With HSE06 hybrid DFT, we obtain for CsKH2I4 (I422) a volume of 40.6 A^3/atom. With r2SCAN meta-GGA, we obtain for BaSrZn2Sn2 (P-3m1, #164) a volume of 29.9 A^3/atom. With r2SCAN meta-GGA, we obtain for cubic Hf3N4 (I-43d, #220) a volume of 10.8 A^3/atom. When it is measured, the volume is 10.75 Å³/atom (diffraction). Calculations on LaCoAl5 (P4/mmm) with optB88-vdW yield a volume of 19.0 A^3/atom. With GFN1-xTB (tight binding), we obtain for InGaAl2P4 (P-4m2, #115) a volume of 22.7 A^3/atom. With r2SCAN+D3(BJ), we obtain for ZrTi3Si4 (Cm) (+1% uniaxial strain along [100]) a volume of 15.3 A^3/atom. With r2SCAN meta-GGA, we obtain for W2IrPt (Cmmm, #65) a volume of 15.1 A^3/atom. With PET-MAD-S 1.6+D3(BJ) (machine-learned potential), we obtain for TiSnPtS6 (R3, #146) a volume of 20.5 A^3/atom. Calculations on chalcopyrite ZnSiN2 with PET-MAD-S 1.6 (machine-learned potential) yield a volume of 10.2 A^3/atom. With r2SCAN meta-GGA, we obtain for Na2CdSnS4 (I-4, #82) a volume of 26.7 A^3/atom. With optB86b-vdW, we obtain for SiTe2 (Ibam) (at 6 GPa) a volume of 25.9 A^3/atom. With DFT (PBEsol), we obtain for SnSiO4 (Pmmm) a volume of 10.1 A^3/atom. With vdW-DF, we obtain for PtCu2Al (P4/mmm, #123) a volume of 14.1 A^3/atom. Calculations on monoclinic As2Te3 with DFT-LDA yield a volume of 27.5 A^3/atom. Experiment gives it a volume of 28.47 Å³/atom (diffraction). Calculations on Ca2ZnAuN (P4/mmm, #123) with DFT (PBEsol) yield a volume of 18.4 A^3/atom. Calculations on AgTeF6 (Fm-3m) (+0.8% biaxial strain in the (111) plane) with MS-B86bl yield a volume of 20.9 A^3/atom. With r2SCAN+SOC, we obtain for Nb4CN3 (P-3m1, #164) a volume of 10.8 A^3/atom. With PET-OMat-S+D3(BJ) (machine-learned potential), we obtain for Hf2ZrS2Se4 (C2/m, #12) (ε_biax = -2% in the (001) plane) a volume of 22.9 A^3/atom. Calculations on Pb4Si3C (P3m1, #156) with HSE06 hybrid DFT yield a volume of 26.7 A^3/atom. Calculations on Sb2GaP3 (R3, #146) with PET-OMat-S (machine-learned potential) yield a volume of 25.9 A^3/atom. Calculations on Hg5SeTe4 (Imm2) with DFT (PBEsol) yield a volume of 33.3 A^3/atom. Calculations on In2GaAlSe4 (C2, #5) (ε_biax = +1.5% in the (001) plane) with DFT-LDA yield a volume of 26.3 A^3/atom. With vdW-DF-cx, we obtain for In2AlN3 (P3m1, #156) (P = 15 GPa) a volume of 12.9 A^3/atom. With DFT-LDA, we obtain for Sn3S2Se4 (P3m1) a volume of 23.6 A^3/atom.